- ordered Ge₀.₅Si₀.₅O₂ (Cmmm), at 8 GPa: HSE06 theoretical bandgap energy 5.7 eV
- Ti3Se5Te (P3m1), on the lattice of Zr3Se5Te: rVV10 (remark: without LO-TO splitting) highest phonon wavenumber at q = 0 (without LO–TO splitting) 252 cm⁻¹
- delafossite CuInO2 (R-3m), +1.5% uniaxial strain along [11-20]: HSE06 unit-cell edge length c 17.29 Å, calculated density 6.322 g/cm3, mean nearest-neighbour (NN) spacing 1.921 Å, distance from copper to the closest atom in its first coordination shell 1.837 Å, d_max from Cu to its first coordination shell 1.837 Å, mean transverse strain ε_trans -0.380 % [expt.: unstrained CuInO2 (3-layer polytype, R-3m): a = 3.29, c = 17.39 Å (powder)]
- Ba₂Ir₂RhAuB₄ (C222): PBEsol heat of formation -0.3 eV/atom
- K2CdGeSe4 (I-4): LDA theoretical direct gap E_g,dir 1.490 eV
- Ti₂TaGe₃ (Pmmm): PBEsol+DMFT largest paramagnetic-state d-shell local moment at long times 0.188 μ_B, maximum instantaneous local moment of a d shell 1.611 μ_B, mass enhancement m*/m 1.124
- KHg2AlS4 (I222), at 1 GPa: LDA volume 23 A^3/atom
- ordered In₀.₂₅Al₀.₇₅Sb (R3m): HSE06 volume 31 A^3/atom
- MoRu₃RhAl₃ (Amm2): OFR2 volume 14 A^3/atom
- Ba3As3P3N8O6 (P1): LDA (remark: doubtful: it includes the strain energy of another functional's geometry) excess enthalpy over a mechanical mixture of P3̄ Ba₃P₆N₈O₆ and P3̄ Ba₃As₆N₈O₆ -0.537 meV atom⁻¹
- RuSF (P3m1): r2SCAN-L N(E) within ~0.2 eV of E_F 0.643 states/eV per atom, average v_F 1.397 10⁵ m/s, spin polarization around the Fermi energy -43.98 %, maximum atom-resolved spin moment 0.544 μ_B
- Pb₃HgSe₂Te₂ (P3m1): HSE12 (remark: doubtful) harmonic mean of the directional hole effective masses 0.505 m_e
- SrSnO3 (Cmcm): HSE06 volume 13 A^3/atom [expt.: SrSnO3 (Pnma): volume 13.07 Å³/atom (diffraction)]
- Rb₄Sn₃GeSb₂Bi₂ (Cm): HISS electron effective mass m* 0.09 m_e
- Ca₂ZnTe₃ (P3̄m1): PET-MAD-S 1.6 (machine-learned potential) heat of formation -1.3 eV/atom
- ZnMg₃SeTeS₂ (Pmm2): r2SCAN (remark: doubtful) harmonic mean of the directional hole effective masses 0.668 m_e